DFT results

* CaGa3Al in I4mm: PET-OMAD-S (machine-learned potential) atomic volume 19.9 Å3/atom
* trigonal CdHgZn2Se4 in No. 156, 2 GPa: r2SCAN atomic volume 25.0 Å3/atom
* CuAl7 in Cmmm: PBEsol atomic volume 15.4 Å3/atom
* rhombohedral ScHfN2 in No. 166: r2SCAN atomic volume 11.5 Å3/atom
* tetragonal Co2HfGa in No. 123, ε_biax = +3% in the (001) plane: MACE-MPA-0 (machine-learned potential) atomic volume 14.0 Å3/atom
* CaLaAuGa in F-43m: LDA atomic volume 23.7 Å3/atom
* tetragonal SrSnO3: MACE-MPA-0 (machine-learned potential) atomic volume 13.7 Å3/atom [measured: SrSnO3 (Pnma): volume 13.07 Å³/atom (diffraction)]
* CaBeZn2S4 in P3m1: HSE06 atomic volume 20.9 Å3/atom
* tetragonal BeZnGe2As4 in No. 82, ε_[110] = +1%, uniaxial: r2SCAN atomic volume 21.2 Å3/atom
* rhombohedral Sc2TeS in No. 160, ε_biax = +1% in the (11-20) plane: PBEsol atomic volume 20.5 Å3/atom
* tetragonal IrPt in No. 141: r2SCAN atomic volume 14.7 Å3/atom
* trigonal Si3C in No. 164, ε_[11-20] = +1%, uniaxial: HSE06 atomic volume 14.7 Å3/atom
* CdI3 in C2: PET-OMat-S+D3(BJ) (machine-learned potential) (remark: doubtful: it relaxed to a cell whose proportions differ from the given one's by over 8%) atomic volume 40.6 Å3/atom
* triclinic Al4Se3S3 in No. 1: r2SCAN atomic volume 23.7 Å3/atom
* MgScTi2N in P4/mmm: HSE06 atomic volume 15.5 Å3/atom
* rhombohedral Li3AgCl4 in No. 160: HSE06 atomic volume 22.3 Å3/atom
* monoclinic Ga4AlAs3N2 in No. 5: LDA atomic volume 16.8 Å3/atom
* tetragonal ZnMoO4 in No. 88, 8 GPa: PET-OMat-S (machine-learned potential) atomic volume 10.7 Å3/atom [measured: ZnMoO4 (P-1) at ambient pressure: volume 14.27 Å³/atom (diffraction)]
* ZnCd5O6 in P31m: r2SCAN atomic volume 15.4 Å3/atom
* orthorhombic MgTe in No. 36: r2SCAN atomic volume 33.8 Å3/atom [measured: MgTe (P63mc): volume 33.00 Å³/atom (diffraction)]
* TiV2C2 in R-3m: SevenNet-l3i5 (machine-learned potential) atomic volume 10.9 Å3/atom
* orthorhombic YAgZrS4 in No. 74: PET-OMAD-S+D3(BJ) (machine-learned potential) atomic volume 21.9 Å3/atom
* L10 AuCu: HSE06 atomic volume 14.8 Å3/atom [measured: volume 14.39 Å³/atom (diffraction)]
* trigonal GeSe in No. 156: rVV10 atomic volume 27.1 Å3/atom [measured: GeSe (Pnma): volume 22.91 Å³/atom (diffraction)]